At the r2SCAN+SOC level, holes in Zn$_{2}$TaN$_{3}$ (No. 36) shows a S at carrier concentration 1e+18 cm⁻³ and T = 300 K of 621 uV/K, a S at carrier concentration 1e+19 cm⁻³ and T = 300 K of 424 uV/K, a S at carrier concentration 1e+20 cm⁻³ and T = 300 K of 235 uV/K and a S at carrier concentration 1e+21 cm⁻³ and T = 300 K of 78 uV/K.

According to r2SCAN meta-GGA, NaYP2S6 (P-1, No. 2) (remark: without LO-TO splitting) has an ω$_{max}$(Γ) of 623 cm⁻¹.

According to r2SCAN+rVV10, AuSbTe (No. 15) (at 600 K) has an ω at 50% κ$_{ph}$ accumulation of 28 cm⁻¹ and an ω at 90% κ$_{ph}$ accumulation of 54 cm⁻¹.

Experimentally, BiOCl (P4/nmm) has a thermal conductivity of 1.2 W/(m K) (polycrystal, in the basal plane, 295 K). At the r2SCAN+rVV10 level, tetragonal BiOCl (P4/nmm) (at 300 K) shows a κ$_{lat}$ (a axis) of 5.3 W/mK, a lattice thermal conductivity along [010] of 5.3 W/mK and a κ$_{L}$ along c of 1.4 W/mK.

According to r2SCAN meta-GGA, SmRhSn (P-62m) has a first moment of the normalized samarium partial phonon density of states of 100 cm⁻¹, a first moment of the normalized rhodium partial phonon density of states of 113 cm⁻¹ and a first moment of the normalized tin partial phonon density of states of 125 cm⁻¹.

At the r2SCAN+U and HSE06 level, CrVAsO$_{6}$ (No. 102) shows a high-frequency dielectric constant ε$_{∞}$ of 5.60, an ionic dielectric constant of 15.0, a refractive index n of 2.37, a birefringence Δn of 0.153, a below-bandgap Fresnel reflectance of 0.165 and an electronic polarisability of 12.4 Å³ per formula unit.

At the HSE06+SOC level, electrons in CuAlHfS$_{4}$ (No. 74) shows a (PF/τ)_max (300 K, abs(S) ≥ 100 μV/K) of 2.5 ×10¹⁰ W/(m K² s), a (PF/τ)_max (600 K, abs(S) ≥ 100 μV/K) of 8.2 ×10¹⁰ W/(m K² s) and a (PF/τ)_max (900 K, abs(S) ≥ 100 μV/K) of 19 ×10¹⁰ W/(m K² s).

According to r2SCAN+SOC, holes in niobium dioxide (NbO$_{2}$) (No. 14) (remark: The undoped crystal's own electrons and holes change the coefficient by 10 μV/K or more up to 10¹⁹ per cm³ at 600 K and up to 10²⁰ at 900 K, and the second set's often at heavier doping and lower temperature too. Those values, of which some even have their sign reversed, hang on the gap, and on giving electrons and holes the same relaxation time. r2SCAN usually makes a gap too narrow. HSE06 gives these bands a gap of 1.16 eV) has a S at carrier concentration 1e+18 cm⁻³ and T = 900 K of -238 uV/K, a S at carrier concentration 1e+19 cm⁻³ and T = 900 K of -213 uV/K, a S at carrier concentration 1e+20 cm⁻³ and T = 900 K of 98 uV/K and a S at carrier concentration 1e+21 cm⁻³ and T = 900 K of 211 uV/K.